Ta2Nb2AsN3 in Pmm2, +1.6% biaxial strain in the (001) plane by MACE-MPA-0 (machine-learned potential) (remark: doubtful: it relaxed to a cell whose proportions differ from the given one's by over 8%) => average volume per atom 12.9 A^3/atom
MnP-type palladium monosilicide in Pnma, under biaxial strain of -3.6% in the (100) plane by HSE03 => average volume per atom 14.2 A^3/atom; vs expt.: unstrained PdSi (Pnma): volume = 14.65 Å³/atom (diffraction)